Task: estimate the PBE result for YGaAlN3 (space group Cm).
Answer: transverse speed of sound in a polycrystal 3.723 km/s and elastic Debye temperature 526.1 K

Task: estimate the PET-OMat-S (machine-learned potential) result for CdMgHg2STe3 (space group Amm2).
Answer: transverse speed of sound in a polycrystal 1.507 km/s and elastic Debye temperature 156.5 K

Q: What does r²SCAN give for GaBN2 (space group P-4m2)?
A: The transverse speed of sound in a polycrystal is 5.845 km/s and the elastic Debye temperature is 946.4 K.

Q: What does PBEsol give for Li3Ag5O4 (space group C2/m)?
A: The transverse speed of sound in a polycrystal is 1.382 km/s and the elastic Debye temperature is 191.9 K.

Q: What does r²SCAN give for Mg2Sb3AsO12 (space group Cmm2)?
A: The transverse speed of sound in a polycrystal is 4.396 km/s and the elastic Debye temperature is 658.8 K.

Q: What does PBEsol give for MgAu2P (space group Cmcm)?
A: The transverse speed of sound in a polycrystal is 1.496 km/s and the elastic Debye temperature is 191.8 K.

Q: What does PBE give for hcp nickel?
A: The transverse speed of sound in a polycrystal is 2.949 km/s and the elastic Debye temperature is 443.4 K.
Experiment gives Ni (Fm-3m) a transverse speed of sound of 2990 m/s and a Debye temperature of 440 K (calorimetric).

Q: What does PBE give for MgPdO2 (space group Pmna)?
A: The transverse speed of sound in a polycrystal is 2.534 km/s and the elastic Debye temperature is 368.0 K.

Task: estimate the MACE-MPA-0 (machine-learned potential) result for R8 elemental silicon (remark: doubtful: this method may have relaxed the cell to another structure than the given one).
Answer: transverse speed of sound in a polycrystal 4.439 km/s and elastic Debye temperature 552.7 K
Measurements on Si (Fd-3m) find a transverse speed of sound of 5.35 km/s (298 K, isotropic average from elastic moduli) and a Debye temperature of 640 K.

Task: estimate the PBEsol result for TiSiO4 (space group Cmmm).
Answer: transverse speed of sound in a polycrystal 5.930 km/s and elastic Debye temperature 939.2 K

Task: estimate the PBEsol result for Cs2PdBr3Cl (space group Amm2).
Answer: transverse speed of sound in a polycrystal 1.240 km/s and elastic Debye temperature 120.5 K

Q: What does MACE-MPA-0 (machine-learned potential) give for YScSi2O7 (space group C2/c) (C2 order with 33% unlike pairs)?
A: The transverse speed of sound in a polycrystal is 4.120 km/s and the elastic Debye temperature is 588.8 K.

Task: estimate the PBE result for Al5P2As3 (space group R3m).
Answer: transverse speed of sound in a polycrystal 3.694 km/s and elastic Debye temperature 433.3 K

Q: What does PBEsol+D3(BJ) give for In5AlP6 (space group P3m1)?
A: The transverse speed of sound in a polycrystal is 2.704 km/s and the elastic Debye temperature is 310.6 K.

Task: estimate the PET-OMAD-S (machine-learned potential) result for Hf3ZrN4 (space group C2/c).
Answer: transverse speed of sound in a polycrystal 3.473 km/s and elastic Debye temperature 509.5 K

Q: What does RPBE give for Ba2AlTaO6 (space group Fm-3m)?
A: The transverse speed of sound in a polycrystal is 3.424 km/s and the elastic Debye temperature is 477.2 K.

Task: estimate the PBE result for cubic cadmium(II) sulfide (space group F-43m).
Answer: transverse speed of sound in a polycrystal 1.959 km/s and elastic Debye temperature 221.7 K
Experimentally, CdS (P63mc) has a Debye temperature of 219 K. Experimentally, CdS (hexagonal, class 6mm, P63mc) has a transverse speed of sound of 1.8 km/s (piezoelectrically stiffened shear mode v4D).

Q: What does MACE-MPA-0 (machine-learned potential) give for AgCd2AlTe4 (space group P1)?
A: The transverse speed of sound in a polycrystal is 1.449 km/s and the elastic Debye temperature is 149.1 K.

Task: estimate the SevenNet-l3i5 (machine-learned potential) result for lithium selenogallate (LiGaSe2) (space group Ima2).
Answer: transverse speed of sound in a polycrystal 1.812 km/s and elastic Debye temperature 209.3 K

Q: What does PBEsol give for KLaMoO4 (space group P4/nmm)?
A: The transverse speed of sound in a polycrystal is 2.813 km/s and the elastic Debye temperature is 384.0 K.

Task: estimate the r²SCAN result for titanium trialuminide (TiAl3) (space group Pmm2).
Answer: transverse speed of sound in a polycrystal 4.546 km/s and elastic Debye temperature 596.1 K
Experimentally, TiAl3 (I4/mmm) has a Debye temperature of 681 K (single crystal, 295 K, from elastic constants, ultrasonic velocities).

Task: estimate the MACE-MPA-0 (machine-learned potential) result for RhCo (space group Imma).
Answer: transverse speed of sound in a polycrystal 3.383 km/s and elastic Debye temperature 477.7 K

Task: estimate the PBEsol result for δ-niobium mononitride.
Answer: transverse speed of sound in a polycrystal 4.020 km/s and elastic Debye temperature 612.3 K
Experimentally, NbN (Fm-3m) has a Debye temperature of 363 K (calorimetric, heat capacity). Experimentally, NbN (hexagonal epsilon-NbN, P63/mmc) has a transverse speed of sound of 4.91 km/s (ceramic, 300 K, ultrasonic interferometry).

Task: estimate the PET-OMat-S (machine-learned potential) result for GaAlPBi (space group P1).
Answer: transverse speed of sound in a polycrystal 2.281 km/s and elastic Debye temperature 252.8 K

Q: What does PBE give for SiGe (space group Pm)?
A: The transverse speed of sound in a polycrystal is 3.801 km/s and the elastic Debye temperature is 446.6 K.

Q: What does PBE give for TaSbO5 (space group Pm)?
A: The transverse speed of sound in a polycrystal is 3.171 km/s and the elastic Debye temperature is 438.4 K.

Task: estimate the PBEsol result for HfSnSi2O8 (space group Immm).
Answer: transverse speed of sound in a polycrystal 4.447 km/s and elastic Debye temperature 683.6 K

Q: What does PBEsol give for MoRe3 (space group Pmm2)?
A: The transverse speed of sound in a polycrystal is 2.587 km/s and the elastic Debye temperature is 352.7 K.

Q: What does PBEsol give for Ga4PAs3 (space group Amm2)?
A: The transverse speed of sound in a polycrystal is 3.005 km/s and the elastic Debye temperature is 354.2 K.

Task: estimate the PBE result for WMo (space group Cmme).
Answer: transverse speed of sound in a polycrystal 3.042 km/s and elastic Debye temperature 401.2 K

Task: estimate the PBEsol result for Al3PAs2 (space group P3m1).
Answer: transverse speed of sound in a polycrystal 3.555 km/s and elastic Debye temperature 419.9 K

Q: What does PET-OMat-S+D3(BJ) (machine-learned potential) give for YScInN3 (space group Cmcm)?
A: The transverse speed of sound in a polycrystal is 4.205 km/s and the elastic Debye temperature is 592.6 K.